Simulation summary

Task: estimate the r²SCAN result for wurtzite InAs in P63mc (+1% uniaxial strain along [11-20]) (remark: doubtful: the gap is so narrow that the bands may be crossed or inverted).
Answer: calculated bandgap 0.1 eV
Experimentally, InAs (wurtzite, P63mc) has a band gap of 0.44 eV (nanostructure, 300 K, polarized photocurrent spectroscopy).

Q: What does HSE06 give for Ga4Al3PAs6 in R3m?
A: The cell length a is 3.997 Å, the length of lattice vector c is 68.53 Å, the volumetric mass density is 4.415 g/cc, the mean nearest-neighbour (NN) spacing is 2.439 Å, the minimum distance from Ga to its nearest neighbors is 2.377 Å and the longest center-to-vertex distance in the Ga coordination polyhedron is 2.464 Å.

Task: estimate the PBEsol result for Al2ScGaN4 in R3m.
Answer: calculated E_g^dir 2.216 eV

Q: What does PET-OMat-S (machine-learned potential) give for Sc6HfZrCu4 in I4/mmm?
A: The speed of sound (shear waves, polycrystal) is 2.565 km/s and the Θ_D (elastic) is 318.3 K.